DFT results

r2SCAN predicts that Na2Li3AuS3 (space group No. 12) has a density of 3.51 g/cm³ and a cohesive energy of 3.33 eV/atom.
HSE06 gives Pb2ZnWO6 (space group No. 146) a calculated band gap of 3.8 eV.
PBE predicts that PuNi3-type YIr3 has a formation energy of -0.6 eV per atom.
r2SCAN gives Tl4Mn3Cl12 (space group No. 139) a formation energy of -1.4 eV per atom.
When Pb7S2Br10 (hexagonal, P63/m) is measured, the density is 6.817 g/cm³ (calculated from X-ray cell). r²SCAN+rVV10 gives Pb7S2Br10 (space group No. 6) a density of 6.87 g/cm³, an energy above competing phases of 9 meV/atom and a cohesive energy of 3.21 eV/atom.
r2SCAN gives BaAg2S2 (space group P-3m1) a density of 5.75 g/cm³, an energy above competing phases of 19 meV/atom and a cohesive energy of 3.79 eV/atom.
r2SCAN gives BaHfF6 (space group No. 132) a magnetic moment of 0.0 μB per atom.
PBE predicts that V3BC2 (space group No. 63) has a bulk modulus of 279 GPa.
r²SCAN+rVV10 gives CsAgAu2S2 (space group C2/m) a density of 6.92 g/cm³, an energy above competing phases of -10 meV/atom and a cohesive energy of 3.48 eV/atom.
HSE06 gives PtI3Cl (space group No. 9) a calculated least direct gap of 1.34 eV.
r²SCAN+rVV10 predicts that RbAu3S2 (space group No. 164) has a density of 7.76 g/cm³ and a cohesive energy of 3.54 eV/atom.
HSE06 gives Rb2SrGe4 (space group No. 160) a formation energy of -0.3 eV per atom.
r²SCAN linear response predicts that FeSbO4 (space group I41md) (transition: Néel) has a Curie-Weiss temperature by linear response of -657 K and a magnon bandwidth by linear response of 53 meV.
When CuS2 (Pa-3) is measured, the volume is 16.17 Å³/atom (diffraction). r²SCAN+rVV10 predicts that CuS2 (space group No. 205) has a volume of 16 Å³ per atom.
HSEsol predicts that NaGaS2 (space group No. 122) has a magnetic moment of 0.0 μB per atom.
r²SCAN+U gives inverse spinel Co2MnO4 (space group No. 74) a formation energy of -1.5 eV per atom.
HSEsol predicts that Tl2CdF4 (space group I4/mmm) has a calculated band gap of 4.0 eV.
r2SCAN predicts that Rh4Bi3Sb (space group No. 6) has a volume of 20 Å³ per atom.
r2SCAN gives SrFe2Se4 (space group No. 97) a density of 4.68 g/cm³ and a cohesive energy of 4.00 eV/atom.
PBEsol+DMFT at 600 K gives FeGa2 (space group I-42d) (double counting: following, kelvin: 600) a magnetic ions' share of the states at the poorer edge of the gap by DMFT, taken as 0 if there is no gap or a wide band sets it of 0.0 %.
r2SCAN gives a (110)-oriented ZrCu2Cd surface (space group No. 225) a surface energy of 1.7 J/m².
r²SCAN+rVV10 gives RbAgBr3 (space group No. 139) a volume of 30 Å³ per atom.
r²SCAN+U gives MnW2O4 (space group I41/amd) a density of 9.25 g/cm³ and an energy above competing phases of 242 meV/atom.
r²SCAN+rVV10 gives GdFe2Ge2 (space group No. 139) a formation energy of -0.5 eV per atom.